compound & space group & case & method & E$_{f}$ [eV/atom] & measured \\
\hline
MgMoN2 & P63/mmc & - & r2SCAN meta-GGA & -1.0 & - \\
monoclinic LiV$_{4}$O$_{4}$F & P2$_{1}$/m, no. 11 & - & r²SCAN+U & -2.3 & - \\
cubic CaTiF$_{6}$ & Fm$\bar{3}$m, no. 225 & - & r²SCAN0 & -4.0 & - \\
tetragonal Cs$_{4}$Sn$_{3}$Br$_{12}$ & P4/m, no. 83 & spin polarisation off & r²SCAN+rVV10 & -1.4 & - \\
C14 ZrMn$_{2}$ & P6$_{3}$/mmc, no. 194 & spin polarisation off & r2SCAN meta-GGA & 0.1 & ZrMn2 (P63/mmc): formation enthalpy = -0.256 eV/atom (powder, high-temperature direct synthesis calorimetry) \\
cubic Sr$_{4}$Fe$_{3}$SnO$_{12}$ & Im$\bar{3}$, no. 204 & - & DFT (PBE) & -2.0 & - \\
K2Pt5Br12 & P-1 & - & r²SCAN+rVV10 & -0.6 & - \\
tetragonal KOH·4H$_{2}$O & I4$_{1}$md, no. 109 & spin polarisation off & r²SCAN+rVV10 & -1.2 & - \\
orthorhombic TlBiCu$_{2}$O$_{4}$ & Imm2, no. 44 & - & r2SCAN meta-GGA & -0.9 & - \\
monoclinic RbAuS$_{3}$ & C2/c, no. 15 & - & r²SCAN+rVV10 & -0.5 & - \\
monoclinic HgCdAsI$_{2}$ & P2$_{1}$/c, no. 14 & - & r²SCAN+rVV10 & -0.4 & - \\
tetragonal Li$_{10}$Cu$_{2}$O$_{7}$ & I$\bar{4}$m2, no. 119 & - & r2SCAN meta-GGA & -1.7 & - \\
monoclinic Fe$_{2}$W$_{3}$O$_{12}$ & Pm, no. 6 & - & r²SCAN+U & -2.0 & - \\
hexagonal Na$_{2}$RuO$_{4}$ & P$\bar{6}$2m, no. 189 & - & r2SCAN meta-GGA & -1.4 & - \\
monoclinic Cu$_{2}$FeVO$_{4}$ & P2/m, no. 10 & - & r²SCAN+U & -1.5 & - \\
orthorhombic Cd$_{2}$ReO$_{4}$ & Imm2, no. 44 & - & r2SCAN meta-GGA & -1.3 & - \\